Computed values

- trigonal WTiCdO6 (space group No. 149): HSE06 density 6.685 g/cm³, mean distance to the nearest neighbour 1.960 Å, lattice constant a 5.106 Å, lattice constant c 4.841 Å, mean distance from the W site to its 6 nearest neighbours 1.908 Å
- orthorhombic Ru3W (space group No. 59): MACE-MPA-0 (machine-learned potential) formation energy -0.05 eV per atom
- rhombohedral Sc3Gd3TeO12 (space group No. 146): r2SCAN net magnetic moment 1.11 μB per atom
- orthorhombic Rb3ClBr2 (space group No. 71): r2SCAN static dielectric constant 4.9
- cubic Co4RhNb (space group No. 216): PBEsol lowest optical phonon at the zone centre (negative if imaginary) 102.0 cm⁻¹
- monoclinic Cd6Te3S2Se (space group No. 8): LDA calculated band gap 0.33 eV
- orthorhombic MgSO4 (magnesium sulphate) (space group No. 31): r2SCAN volume 10.6 Å³ per atom [measured: MgSO4 (Pnma): volume 11.30 Å³/atom (4 K, diffraction)]
- BaSnSb2O8 (space group P-3m1): r2SCAN+D3(BJ)-ATM (remark: without LO-TO splitting) highest zone-center phonon frequency 927 cm⁻¹
- Pd4GeSi (space group P4/mmm): r2SCAN elastic constant C44 51.21 GPa, Poisson's ratio (Hill average) 0.353, longitudinal speed of sound in a polycrystal 5.022 km/s, transverse speed of sound in a polycrystal 2.391 km/s, elastic Debye temperature 318.4 K
- hexagonal Cu2Ca2AsSb (space group No. 187), biaxially strained by +2.4% in the (10-10) plane, cell otherwise fixed: PBEsol (remark: without LO-TO splitting) highest zone-center phonon frequency 227 cm⁻¹
- tetragonal Al2GaP3 (space group No. 119): PET-MAD-S 1.6+D3(BJ) (machine-learned potential) mean lattice thermal conductivity at 300 K 48.66 W/(m K), lattice thermal conductivity across the c axis at 300 K 55.21 W/(m K), mean lattice thermal conductivity at 300 K with a single isotope of each element 49.76 W/(m K)
- orthorhombic Ir4EuSrGe4 (space group No. 65): PBEsol formation energy -0.70 eV per atom